First-principles data

DFT (PBE) gives Ta6Cr7 [R-3m] a V/N of 14.8 Å³/atom.
DFT (PBE) predicts that PtAg3Sn4 [P2/m] (remark: doubtful: it includes the strain energy of another functional's geometry) has an E_form of -0.10 eV atom⁻¹.
r2SCAN meta-GGA gives Ni4TiGeO8 [F-43m] (remark: not the ground state) a V/N of 10.1 Å³/atom.
DFT (PBE) predicts that diopside (calcium magnesium metasilicate) [C2/c] (uniaxially strained by +0.75% along [010]) has a maximum first-shell Ca–neighbour separation r_max of 2.835 angstrom and an average transverse strain of -0.162 %.
vdW-DF2 gives CoNiAs2 [P-3m1] a density of states within about 0.2 eV of the Fermi energy of 0.851 states/eV per atom and an avg. Fermi velocity vF of 3.803 10⁵ m/s.
In experiments on SrZrO3 (Pnma), the volume is 13.79 Å³/atom (diffraction). DFT (PBEsol) gives tetragonal strontium zirconate a V/N of 13.7 Å³/atom.
DFT (PBE) gives VPt6Si6 [P6/mmm] (10 GPa) a density of states within about 0.4 eV of the Fermi energy of 0.455 states/eV per atom, a spin polarization P close to the Fermi level of 13.28 % and a highest spin magnetic moment among all atomic sites of 2.036 μB.
MACE-MPA-0 (machine-learned potential) predicts that ordered Ga1.5Al0.5NAs [Cmm2] (biaxially strained by +1% in the (001) plane) (remark: doubtful: it relaxed to a cell whose proportions differ from the given one's by over 8%) has a V/N of 16.8 Å³/atom.
EAM (force field) predicts that 4H-silver has a minimum optical phonon frequency ω_min at the Γ point (imaginary modes negative) of 49.71 1/cm.
LDA+U predicts that Nb2Mo2O11 [R-3m] (cell parameters taken from V2Mo2O11) has a calculated Eg of 2.05 eV.
LAK predicts that KInSn2O6 [I-42m] (4 GPa) has a V/N of 12.5 Å³/atom.
r2SCAN meta-GGA gives Pt2Pd3Ge2Sn3 [P3m1] a lattice parameter along the a axis of 4.080 angstrom, a unit cell dimension c of 13.96 angstrom, a density ρ of 9.987 g cm⁻³, a mean nearest-neighbour (NN) spacing of 2.609 angstrom, a minimum first-shell distance around Pd of 2.500 angstrom and a maximum first-shell Pd–neighbour separation r_max of 2.910 angstrom.
DFT (PBE) gives cassiterite (tin dioxide) (biaxially strained by -3% in the (001) plane) a ΔE vs. the undeformed cell of 20.23 meV atom⁻¹ and an average in-plane normal stress (+ tensile, − compressive) of -8.757 GPa.
DFT (PBE) gives ordered AuCl0.5Br0.5 [I4_1md] a calculated Eg of 1.98 eV.
DFT-LDA gives Ta2Nb3C2N3 [Amm2] (biaxially strained by +2% in the (001) plane, cell otherwise fixed) a calculated Eg of 0.00 eV.
r²SCAN+D3(BJ) predicts that HfPtS4 [P2/m] has an E_form of -1.11 eV atom⁻¹.
As measured, Ga0.75Al0.25N (alloy) has an optical gap of 4.2 eV (film, nanostructure, 10 K, approximate absorption edge, waveguide layer in GaN quantum dot heterostructure, photoluminescence excitation). HSE06@PBE predicts that ordered Ga0.75Al0.25N [Pm] (under +4.5% shear between [010] and [001]) has a calculated Eg of 3.60 eV.
In the lab, unstrained Fe (Im-3m) shows a saturation moment per atom of 2.21 μB (total moment, spin plus orbital). r2SCAN meta-GGA predicts that bcc Fe [Im-3m] (+1% biaxial strain in the (001) plane) has a magnetic moment per atom of 2.63 μB per atom.
In experiments on unstrained BaPbO3 (Imma), the volume is 15.44 Å³/atom (diffraction). PET-OMAD-S (machine-learned potential) gives barium metaplumbate [Imma] (uniaxially strained by +0.5% along [100]) a V/N of 15.8 Å³/atom.
DFT-LDA gives Hg6S2Se3Te [P3m1] (cell parameters taken from Cd6S2Se3Te) a mean nearest-neighbour (NN) spacing of 2.563 angstrom and an average nearest-neighbor distance at the 4-coordinate Hg site of 2.598 angstrom.
DFT (PBEsol) gives ordered GaTe0.25Se0.25S0.5 [Fmm2] a V/N of 22.6 Å³/atom.
When H2MgO2 (P-3m1) is measured, the volume is 8.20 Å³/atom (diffraction). rVV10 predicts that brucite H2MgO2 has a V/N of 8.2 Å³/atom.
r2SCAN meta-GGA predicts that TiNbV2N4 [P3m1] has a density of states within about 0.2 eV of the Fermi energy of 0.435 states/eV per atom.
r2SCAN meta-GGA gives Sc2YGa2N5 [R3m] a conduction-band effective mass of 0.45 m_0.
r2SCAN meta-GGA gives MnP-type cobalt monophosphide a density of states within about 0.2 eV of the Fermi energy of 0.502 states/eV per atom.
DFT (PBE) predicts that ordered Sn0.25Ge0.5Si0.25O2 [Immm] has a directionally averaged hole effective mass (harmonic mean) of 1.397 m_0.
DFT (PBE) predicts that Dy2Fe2AlGe4 [Cmce] has a lattice parameter along the a axis of 5.525 angstrom, a cell parameter along the b axis of 15.11 angstrom and a unit cell dimension c of 7.490 angstrom.
DFT (PBEsol) gives Mg2ZrSnO6 [I4/m] a conduction-band effective mass of 0.31 m_0.
WC predicts that ordered CsTa0.5Nb0.5O3 [Pmm2] (biaxially strained by -3.6% in the (001) plane, cell otherwise fixed) has a ΔE vs. the undeformed cell of 38.64 meV atom⁻¹ and an average in-plane normal stress (+ tensile, − compressive) of -10.41 GPa.
DFT (PBE) gives SiGe3O8 [C2] (-1% uniaxial strain along [010]) a directionally averaged hole effective mass (harmonic mean) of 2.630 m_0.
PBE+D3(BJ) predicts that Ag2MnSiO4 [P-3m1] (biaxially strained by +4.5% in the (0001) plane) has a strain along the (0001) plane normal of -2.277 %.
DFT (PBEsol) gives ordered Na0.5Li0.5AgIn2S4 [C2] a lattice parameter along the a axis of 8.311 angstrom, a cell parameter along the b axis of 11.17 angstrom, a unit cell dimension c of 8.320 angstrom, a density ρ of 4.133 g cm⁻³, a mean nearest-neighbour (NN) spacing of 2.481 angstrom and an angle between the a and c axes of the conventional cell of 90.03 °.